First-principles data

* ScFe2Ga4 [I4/mmm]: PBEsol lowest optical phonon frequency at Γ (imaginary shown as negative) 90.83 cm^-1
* Sr2TiOsO6 [Fm-3m]: LAK formation energy from the elements -2.74 eV per atom
* Pt2RhCoAl4 [Cmmm]: HSE06 near-Fermi-level density of states (DOS, window half-width ≈ 0.2 eV) 0.200 states/eV per atom
* CoTeCl [P-1], on the lattice of CoSeCl: HSE06 calculated VBM–CBM gap 1.44 eV
* C10H12N4O5Se [P1]: rVV10 compression modulus 22 GPa
* V4Mo3Co2 [P-3m1], at 8 GPa: PBEsol near-Fermi-level density of states (DOS, window half-width ≈ 0.2 eV) 1.236 states/eV per atom
* C12H10CuN12 [P-1], +1.5% (001) biaxial strain, out-of-plane dimension fixed: PBEsol+DMFT max. long-lived d moment (PM state) 0.719 Bohr magnetons, maximum short-time (τ = 0) d-shell moment 0.875 Bohr magnetons
* AlAuB4 [P6/mmm]: PBEsol (remark: doubtful: the cell is unstable against strain in DFT) stiffness matrix element C11 467.4 GPa, stiffness matrix element C12 131.4 GPa, stiffness matrix element C13 75.32 GPa, stiffness matrix element C33 300.1 GPa, stiffness matrix element C44 -1243 GPa
* Ru2TiNiAl4 [P4mm]: mTASK near-Fermi-level density of states (DOS, window half-width ≈ 0.2 eV) 0.474 states/eV per atom
* Sr2LuO3F [P4/nmm], at the lattice parameters of Sr2ScO3F: CAM-B3LYP calculated direct band gap 7.746 eV
* Ca4Mn3Zn [Pmm2], at 3 GPa: r2SCAN near-Fermi-level density of states (DOS, window half-width ≈ 0.2 eV) 0.835 states/eV per atom, spin polarization near the Fermi level -32.49 %, highest spin magnetic moment among all atomic sites 4.049 Bohr magnetons
* Ti2Ta3Si4 [P21/c]: r2SCAN+SOC V/N 15.6 Å3/atom
* Ga2AlAs2P [Imm2]: PET-MAD-S 1.6 (machine-learned potential) Debye temperature from elastic constants 369.0 K
* CoPt3GeSi3 [Pm], -1.6% biaxial strain in the (010) plane: r2SCAN lattice parameter a 5.333 Å, b-axis lattice constant 3.623 Å, lattice parameter c 5.915 Å, density ρ 11.64 g/cc, mean nearest-neighbour distance 2.353 Å, minimum first-shell coordination distance d_min of Co 2.318 Å
* ScRhIn5 [P4/mmm], -0.5% uniaxial strain along [100]: r2SCAN lattice parameter c 7.318 Å, density ρ 7.858 g/cc, mean nearest-neighbour distance 2.847 Å, minimum first-shell coordination distance d_min of In 2.727 Å, longest center-to-vertex distance in the In coordination polyhedron 3.229 Å, mean transverse strain ε_trans 0.129 %
* α-strontium metasilicate: PET-OMat-S (machine-learned potential) V/N 15.4 Å3/atom [observed: volume 14.92 Å³/atom (293 K, diffraction)]
* PdCuAsO [P4/nmm], +0.75% biaxial strain in the (001) plane: r2SCAN calculated VBM–CBM gap 0.00 eV
* Cs2PdH6 [Fm-3m]: DD-RSH-CAM calculated direct band gap 6.142 eV
* C24H20O4 [P21/c], at 4 GPa: non-SCC DFTB+LJ (tight binding) calculated VBM–CBM gap 0.60 eV
* SnGe3S4 [Pmmm], at 0.5 GPa: PBEsol V/N 20.1 Å3/atom
* CoPdGeSi3 [R3m]: LDA (remark: doubtful: it includes the strain energy of another functional's geometry) formation energy from the elements -0.37 eV per atom
* C6H9N3Te2 [P21]: LDA calculated VBM–CBM gap 1.43 eV
* Bi4As2S3 [P-3m1]: HSE06+D3 calculated VBM–CBM gap 0.92 eV
* NaSeO2F [P21/m]: r2SCAN (remark: doubtful) hole effective mass mh* harmonically averaged over directions 9.098 m₀
* WPtNi2Al4 [R3m]: PBEsol V/N 13.2 Å3/atom
* Mg2Pb3SSe4 [R3m]: PBEsol V/N 31.8 Å3/atom
* BrI [Cmcm], -1% biaxial strain in the (001) plane: r2SCAN+D3(BJ) E_strain 0.292 meV atom⁻¹, average in-plane stress (σxx + σyy)/2 (tensile > 0) -0.100 GPa
* Rh2Co [C2/m], uniaxial [010] strain of +0.75%: PBEsol V/N 12.7 Å3/atom
* Ir5Al6 [Immm]: HSE06 calculated VBM–CBM gap 0.00 eV
* PbCd2SSe2 [Cm]: PET-OMat-S+D3(BJ) (machine-learned potential) V/N 30.7 Å3/atom
* GaSeCl [Pmmn]: r2SCAN (remark: doubtful: it includes the strain energy of another functional's geometry) formation energy from the elements -0.83 eV per atom
* InScCl6 [C2]: rev-vdW-DF2 me* 1.17 m₀